Calculated properties

With r²SCAN, we obtain for orthorhombic Np1 O4 Sm1 [Fddd] a shear modulus of 72 GPa and a Young's modulus of 187 GPa.
With r2SCAN+U fit to orders, Monte Carlo, we obtain for CaCrF6 [R-3] a Curie temperature by the fit to orders of 2.0 K.
Calculations on NaAl3Si3O11 [P21/c] with r²SCAN yield a formation energy of -3.06 eV/atom.
Calculations on Ag3GeTe4 [I-42m] with r2SCAN+rVV10 yield a formation energy of -0.04 eV/atom.
Calculations on Ti5Tc4Cu [P4/mmm] with r²SCAN yield a volume of 14.7 Å³/atom.
With r²SCAN, we obtain for tetragonal As2 Lu1 Ni4 [P42/mnm] a bulk modulus of 166 GPa.
Calculations on CoNiSi4 [R-3m] with r²SCAN yield a bulk modulus of 188 GPa.
Measurements on HgSe (F-43m) find a shear modulus of 14.8 GPa (isotropic average of measured elastic constants). With r2SCAN+rVV10, we obtain for wurtzite HgSe [P63mc] a shear modulus of 12 GPa and a Young's modulus of 34 GPa.
Calculations on SrH(OH) [P4/nmm] with AFQMC on cohesion (against r2SCAN) yield a correction by AFQMC to the cohesive energy of -0.03 eV per atom.
With r2SCAN+DMFT at 600 K with a fixed double counting, we obtain for tetragonal Ir6 Mn1 Re1 [P4/mmm] a magnetic ions' share of the states at the poorer edge of the gap by DMFT, taken as 0 if there is no gap or a wide band sets it of 0.00 % and a mean lasting moment of the Mn atoms by DMFT of 3.09 μB.
With r²SCAN, we obtain for trigonal barium zinc oxide [P3121] a density of 5.79 g/cm³, an energy above competing phases of -11 meV/atom and a cohesive energy of 4.54 eV/atom.
With r²SCAN, we obtain for the (11-1) surface of monoclinic O4 Sn1 Zr1 [P2/c] an ionization potential of 7.20 eV.
With r2SCAN+rVV10, we obtain for zinc blende indium monobismuthide a shear modulus of 17 GPa and a Young's modulus of 44 GPa.
With r²SCAN, we obtain for monoclinic Ca1 O12 Ru3 [Cc] a volume of 18.7 Å³/atom.
With a test of r2SCAN's magnetic order (no splitting calculated), we obtain for tetragonal gadolinium oxytelluride [I4/mmm] (remark: not an altermagnet) a mean altermagnetic splitting in HSE06 of 0.000 eV.
Calculations on the (201) surface of monoclinic Br1 Ca1 S2 Sb1 [C2/m] with r2SCAN+rVV10 yield a surface energy of 0.37 J/m2.